Calculated properties

We ran PBE on the ordered Hf$_{0.6}$Zr$_{0.4}$ (0 0 1) surface (space group C2/m) (slab thickness = 21.7 Å) and found that its density of states within about 0.2 eV of the Fermi level is 1.167 states/eV per atom.
When the (001) surface of C (space group Ia-3) (6.7 Å film, hydrogen-capped) is calculated with rSCAN, the electron affinity is 0.8 eV.
We ran LDA on a sheet of Al4Ga2Se3S3 (remark: doubtful: it includes the strain energy of another functional's geometry) and found that its energy of mixing from Ga2SeS and Al2SeS as such sheets is -0.258 meV/atom.
When CaCdZn$_2$Br$_8$ (space group P$\bar{1}$) is calculated with RPBE+D3 (remark: doubtful: it includes the strain energy of another functional's geometry), the energy of mixing from CdZnBr4 and CaZnBr4 in the C2/m structure is -2.543 meV/atom.
When bismuth substituting for arsenic (next to 3 Ga and 1 In) in InGa$_4$P$_2$As$_3$ (space group R3m) (16.7% Bi-doped) is calculated with PBE, the lattice constant a is 4.104 Å, the lattice constant c is 50.52 Å, the mean distance from the doped site to its 4 nearest neighbours is 2.736 Å and the change in volume per atom is 3.782 %.
When the (110) surface of CoPt2Ni (space group Pmmm) (4.4 Å film) is calculated with PBE, the mean distance to the nearest neighbour is 2.564 Å, the distance between the film's outermost nuclei is 2.200 Å and the shortest distance between two atoms is 2.519 Å.
When the ordered Ga$_{0.75}$Al$_{0.25}$As (0 1 0) surface (space group Cm) (slab thickness = 6.1 Å) is calculated with PBE+D3(BJ), the electron affinity is 4.5 eV.
We ran PBEsol on orthorhombic tridymite (SiO$_2$) (space group C222$_1$) and found that its lattice constant a is 4.978 Å, its lattice constant b is 8.838 Å, its lattice constant c is 8.289 Å, its density is 2.189 g/cm³, its mean distance to the nearest neighbour is 1.611 Å and its shortest distance between two atoms is 1.606 Å. As measured, it has a = 5.034, b = 8.755, c = 8.212 Å (diffraction, on the paper's own axes) and a density of 2.26 g/cm³ (α-tridymite).
We ran PBE on Zr2TiN3 (space group P-3m1) and found that its density of states within about 0.4 eV of the Fermi level is 0.351 states/eV per atom.
We ran PBEsol on SiC (space group R$\bar{3}$m) and found that its formation energy is 0.1 eV per atom. In experiments on SiC (phase not stated), the formation enthalpy is -65.3 kJ/mol (298 K).
We ran PBE on Ir substituting for Os in OsAgS3 (space group R3c) (1 in 6) and found that its lattice constant a is 6.287 Å, its lattice constant c is 15.98 Å, its mean distance from the doped site to its 6 nearest neighbours is 2.425 Å and its change in volume per atom is 0.189 %.
When neutral fluorine at an interstitial site in α-ZnAl$_2$S$_4$ (28-site supercell) is calculated with PBE, the largest shift of a host atom is 0.118 Å.
We ran PBEsol on germanium substituting for aluminum (site 2 of 2) in ScGaAl$_2$O$_6$ (space group R3) (on 1 of 8 sublattice sites) and found that its lattice constant a is 5.024 Å, its lattice constant c is 13.38 Å, its mean distance from the doped site to its 6 nearest neighbours is 2.057 Å and its change in volume per atom is 1.701 %.
When the (001) surface of WMo2 (space group Fmmm) (20.2 Å film) is calculated with WC, the density of states within about 0.2 eV of the Fermi level is 0.732 states/eV per atom.
We ran rev-vdW-DF2 on Pt6Se5STe6 (space group P31m) (remark: doubtful) and found that its density of states within about 0.4 eV of the Fermi level is 0.355 states/eV per atom.
When BiIn2SbTe6 (space group Cm) is calculated with PET-OMat-S+D3(BJ) (machine-learned potential), the shear modulus (Hill average) is 11.18 GPa, the Young's modulus (Hill average) is 30.56 GPa and the Poisson's ratio (Hill average) is 0.367.
When the (100) surface of Pb2SnSe2Te (space group Imm2) (4.4 Å film) is calculated with PBEsol, the mean distance to the nearest neighbour is 2.810 Å, the distance between the film's outermost nuclei is 2.385 Å and the shortest distance between two atoms is 2.726 Å.
When SnMoS$_4$ (space group P$\bar{6}$m2) is calculated with rVV10, the formation energy is -0.5 eV per atom.
We ran r2SCAN+rVV10 on a two-dimensional (2D) nanosheet of AgBP$_2$S$_6$ (space group C2) (3 layers thick) and found that its ionization potential is 5.9 eV.
We ran PBE+D3(BJ) on a two-dimensional (2D) nanosheet of BiInSe$_3$ (space group P2$_1$/m) (1 ML) and found that its mean distance to the nearest neighbour is 2.772 Å, its height between the outermost atoms is 6.797 Å, its lattice constant a is 4.026 Å and its lattice constant b is 7.024 Å.
We ran PBEsol on CdHgSe2 (space group P3m1) and found that its formation energy is -0.4 eV per atom.
We ran PBEsol+D3 on In4Se3S (space group P21) and found that its theoretical band gap is 0.3 eV.
We ran EAM (force field) on the CoPd$_2$Ni (1 1 0) surface (space group Pmmm) (slab thickness = 4.3 Å) and found that its surface energy is 1.6 J/m².
We ran optB88-vdW on the (100) surface of WMoSi4 (space group Cmmm) (11.4 Å film) (remark: doubtful: it includes the strain energy of another functional's geometry) and found that its surface energy is 2.4 J/m².
When the neutral lead vacancy in Li$_3$Pb (space group Fm$\bar{3}$m) (Pb-rich environment, 32 atoms per supercell) is calculated with PBEsol, the formation energy is 1.5 eV.
We ran PBE+D3(BJ) on a two-dimensional (2D) nanosheet of Bi$_2$Sb$_2$SeTe$_5$ (space group C2/m) (1 ML) and found that its ionization potential is 5.1 eV.
When the (010) surface of HfZrCN (space group P21/m) (8.1 Å film) is calculated with PBEsol, the work function is 3.2 eV.
We ran HSE06 on a sheet of Sn2AsBr (space group Pmn21) (2 layers) and found that its ionization potential is 5.4 eV.
When PbSnSTe (space group Pmmn) is calculated with PET-MAD-S 1.6 (machine-learned potential), the volume is 30 Å³ per atom.
We ran r2SCAN+D3(BJ)-ATM on a (100) film of SrCaTi2O6 (about 8 Å thick, with S for the outermost O) and found that its electron affinity is 5.7 eV.
We ran LDA on Bi substituting for Te (next to 1 Cd and 3 Hg) in HgCd2STe2 (space group P3m1) (1 in 8) (remark: doubtful: it includes the strain energy of another functional's geometry) and found that its substitution energy is 1.1 eV.
We ran BLYP on TiMoN$_2$ (space group P$\bar{3}$m1) (remark: doubtful: it includes the strain energy of another functional's geometry) and found that its formation energy is -0.9 eV per atom.